First-principles data

Task: estimate the PBEsol0 result for KCd2Zn2As3 (potassium cadmium zinc arsenide) (R-3m, #166).
Answer: calculated electronic band gap 1.07 eV

Q: What does GW (G0W0 from PBE) give for HBr phase III (Cmc21)?
A: The calculated direct gap Eg,dir is 7.166 eV.

Task: estimate the PET-MAD-S 1.6+D3(BJ) (machine-learned potential) result for ordered Rb0.5Cs0.5ScS2 (P-6m2, #187).
Answer: formation energy per atom -2.10 eV/atom

Q: What does r2SCAN meta-GGA give for Ga7N3As4 (R3m, #160)?
A: The cell volume per atom is 17.6 Å³/atom.

Task: estimate the GGA-PBEsol result for MgSc2SnO6 (magnesium scandium tin oxide) (P-6m2, #187).
Answer: formation energy per atom -2.73 eV/atom

Q: What does HSE06 hybrid DFT give for LiFeHfSnO6 (R3, #146) (on the lattice of LiFeHfTiO6)?
A: The total magnetic moment per atom is 0.50 μ_B/atom.

Task: estimate the DFT-LDA result for intermetallic MnFe3Co3Pt (P4mm, #99) (remark: not the ground state; doubtful).
Answer: total magnetic moment per atom 0.50 μ_B/atom

Task: estimate the HSE06+D3 result for C6Cl2N4S2 (P21/c) (at 6 GPa).
Answer: calculated electronic band gap 1.32 eV

Task: estimate the rev-vdW-DF2 result for Ag2SnCl6 (silver tin chloride) (R-3, #148).
Answer: VRH shear modulus G 8.98 GPa, Hill-averaged Young's modulus 23.25 GPa, elastic modulus C11 40.37 GPa, elastic modulus C12 19.79 GPa and elastic modulus C13 8.65 GPa

Q: What does GGA-PBEsol give for Sr2Fe2BiPN (Cm)?
A: The total magnetic moment per atom is 0.02 μ_B/atom.

Q: What does GGA-PBEsol give for SrCuSeF (P4/nmm, #129) (+0.75% biaxial strain in the (001) plane)?
A: The effective mass of electrons is 0.24 m₀.

Q: What does MACE-MPA-0 (machine-learned potential) give for β-lithium orthotantalate (+2% uniaxial strain along [001])?
A: The cell volume per atom is 9.8 Å³/atom.
Experiment gives unstrained Li3TaO4 (C2/c) a volume of 9.43 Å³/atom (293 K, diffraction).

Task: estimate the r2SCAN+rVV10 result for Sr2Co2In (Immm) (spins ferromagnetic).
Answer: cell volume per atom 24.8 Å³/atom

Q: What does HSE06 hybrid DFT give for BeNaAgSiSe4 (C2, #5)?
A: The calculated electronic band gap is 2.05 eV.

Q: What does BEEF-vdW give for Au2SnS2Se (Cmc2_1, #36) (remark: doubtful: it relaxed to a cell whose proportions differ from the given one's by over 8%)?
A: The effective mass of electrons is 0.62 m₀.

Task: estimate the PET-MAD-S 1.6 (machine-learned potential) result for W5Al2C3 (tungsten aluminum carbide) (R-3m, #166) (-1.5% biaxial strain in the (11-20) plane).
Answer: strain energy per atom 8.011 meV atom⁻¹ and average in-plane stress (σxx + σyy)/2 (tensile > 0) -6.898 GPa

Task: estimate the PET-OMat-S+D3(BJ) (machine-learned potential) result for InSeBr (indium selenide bromide) (P2_1/m, #11).
Answer: incompressibility 25 GPa

Q: What does rev-vdW-DF2 give for intermetallic ReNi5Al (P4/mmm, #123)?
A: The average DOS within approximately ±0.4 eV of the Fermi level is 0.893 states/eV per atom.

Q: What does r2SCAN meta-GGA give for ZnB2GeO6 (R-3, #148)?
A: The cell volume per atom is 8.8 Å³/atom.

Task: estimate the PET-MAD-S 1.6 (machine-learned potential) result for Hg6S3SeTe2 (Cm, #8).
Answer: cell volume per atom 29.7 Å³/atom

Task: estimate the r2SCAN meta-GGA result for intermetallic AgCu3Zn4 (P4/mmm, #123) (+1.5% uniaxial strain along [001], other dimensions held).
Answer: mean nearest-neighbour distance 2.584 Å, minimum distance from Ag to its nearest neighbors 2.686 Å and longest Ag bond length in the first coordination shell 2.809 Å

Q: What does GGA-PBEsol give for ordered CuIn0.5Ga0.5S2 (I-42m, #121) (at 1.5 GPa)?
A: The cell volume per atom is 19.1 Å³/atom.

Task: estimate the MACE-MPA-0 (machine-learned potential) result for intermetallic U3Ru2NiAl3 (P-62m, #189) (remark: without LO-TO splitting).
Answer: highest phonon wavenumber at q = 0 (without LO–TO splitting) 337 cm-1

Task: estimate the r2SCAN meta-GGA result for Heusler Co2FeIn (Fm-3m, #225).
Answer: average DOS within approximately ±0.2 eV of the Fermi level 0.673 states/eV per atom, mean magnitude of the group velocity on the Fermi surface 3.611 10⁵ m/s, near-EF spin polarization -49.23 %, VRH shear modulus G 73.84 GPa, Hill-averaged Young's modulus 192.3 GPa and elastic modulus C11 220.5 GPa

Task: estimate the GGA-PBEsol result for AlBiO3 (aluminum bismuth oxide) (C2/m, #12) (+2% biaxial strain in the (001) plane, other dimensions held).
Answer: effective mass of electrons 0.76 m₀

Task: estimate the GGA-PBEsol result for intermetallic Sc2MnGa (P4/mmm, #123) (remark: without LO-TO splitting).
Answer: highest phonon wavenumber at q = 0 (without LO–TO splitting) 248 cm-1

Task: estimate the GGA-PBEsol result for Fe4Co3Pt (I4/mmm).
Answer: unit-cell parameter a 3.822 Å, c lattice constant 12.74 Å, crystallographic density Dx 10.62 g/cm^3 and mean nearest-neighbour distance 2.444 Å

Task: estimate the r2SCAN meta-GGA result for Y3PbC (yttrium lead carbide) (Pm-3m, #221) (+0.8% biaxial strain in the (110) plane).
Answer: crystallographic density Dx 6.743 g/cm^3, mean nearest-neighbour distance 2.662 Å, minimum distance from Y to its nearest neighbors 2.459 Å, longest Y bond length in the first coordination shell 2.474 Å and (110) out-of-plane strain -0.389 %

Q: What does LAK give for intermetallic MnPtAl (P6_3/mmc, #194)?
A: The total magnetic moment per atom is 1.35 μ_B/atom.

Q: What does GGA-PBEsol give for intermetallic V7Cr6 (R-3m, #166) (+3% biaxial strain in the (0001) plane)?
A: The strain energy per atom is 20.95 meV atom⁻¹ and the average in-plane stress (σxx + σyy)/2 (tensile > 0) is 9.179 GPa.

Q: What does mBEEF give for ordered CuGa0.5Al0.5SSe (C2, #5)?
A: The hole conductivity effective mass (directional harmonic mean) is 0.576 m₀.

Q: What does r2SCAN meta-GGA give for Hf4ZrN4 (hafnium zirconium nitride) (I4/m, #87) (-1.5% biaxial strain in the (001) plane, other dimensions held) (remark: doubtful: the average over energy may be far from the value at the Fermi level itself, and can even change the other way)?
A: The average DOS within approximately ±0.2 eV of the Fermi level is 0.428 states/eV per atom.